Comparing methods with experiment: volume

ZnC4N2H4I2 (P21/m)
- calculated, r2SCAN+rVV10: 16.4 Å³/atom
- experiment: 16.81 Å³/atom (170 K, diffraction)

C8H18N2O4 (C2/m)
- calculated, vdW-DF: 8.667 Å³/atom
- calculated, r2SCAN+D3(BJ)-ATM: 8.046 Å³/atom
- calculated, r2SCAN+D3(BJ): 7.976 Å³/atom
- calculated, r2SCAN+rVV10: 7.89 Å³/atom
- calculated, PET-OMat-S+D3(BJ) (machine-learned potential): 8.089 Å³/atom
- experiment: 8.38 Å³/atom (298 K, diffraction)

orthorhombic SiS2 (Ibam)
- calculated, r²SCAN: 26.55 Å³/atom
- calculated, HSE06: 31.77 Å³/atom
- calculated, PBE: 33.02 Å³/atom
- calculated, LDA: 22.53 Å³/atom
- calculated, PBEsol: 26.15 Å³/atom
- experiment: 24.96 Å³/atom (diffraction)
- experiment: 24.65 Å³/atom (diffraction)

CsNb6I11 (P6322)
- calculated, r2SCAN+rVV10: 35.11 Å³/atom
- experiment: 34.67 Å³/atom (diffraction)

KZnBP2O8 (C2/c)
- calculated, r²SCAN: 13.03 Å³/atom
- experiment: 13.04 Å³/atom (diffraction)

rock-salt RbI (Fm-3m)
- calculated, PBE0: 51.59 Å³/atom
- calculated, PBE: 52.52 Å³/atom
- calculated, HSE06: 51.66 Å³/atom
- calculated, r²SCAN: 50.73 Å³/atom
- calculated, LDA: 44.84 Å³/atom
- experiment: 49.21 Å³/atom (diffraction)
- experiment: 49.47 Å³/atom (diffraction)

TaSe2 (P63/mmc)
- calculated, PBE+D3(BJ): 21.47 Å³/atom
- calculated, optB86b-vdW: 21.82 Å³/atom
- calculated, LDA: 20.87 Å³/atom
- calculated, r²SCAN: 25.65 Å³/atom
- calculated, HSE06: 26.32 Å³/atom
- experiment: 21.58 Å³/atom (diffraction)

cubic K2PtBr6
- calculated, PBE: 32.76 Å³/atom
- calculated, LDA: 27.45 Å³/atom
- calculated, r²SCAN: 30.97 Å³/atom
- calculated, PBEsol: 29.89 Å³/atom
- calculated, r2SCAN+rVV10: 29.69 Å³/atom
- experiment: 30.80 Å³/atom (diffraction)

Cs2NaVO4 (P21/m)
- calculated, r²SCAN: 19.38 Å³/atom
- calculated, PBE: 20.31 Å³/atom
- calculated, PBE+U: 20.49 Å³/atom
- calculated, HSE06: 19.72 Å³/atom
- calculated, PBEsol: 19.03 Å³/atom
- experiment: 20.14 Å³/atom (diffraction)

PtPb (P63/mmc)
- calculated, LDA: 21.35 Å³/atom
- calculated, PBE: 23.12 Å³/atom
- calculated, RPBE: 23.58 Å³/atom
- calculated, PBE0: 22.07 Å³/atom
- calculated, HSE06: 22.04 Å³/atom
- experiment: 21.49 Å³/atom (diffraction)

C6H6ClN5 (P21)
- calculated, r2SCAN+rVV10: 10.6 Å³/atom
- experiment: 11.12 Å³/atom (298 K, diffraction)

LaNbO3(TeO3) (P-1)
- calculated, r²SCAN: 14.55 Å³/atom
- calculated, HSE06: 14.51 Å³/atom
- experiment: 14.45 Å³/atom (diffraction)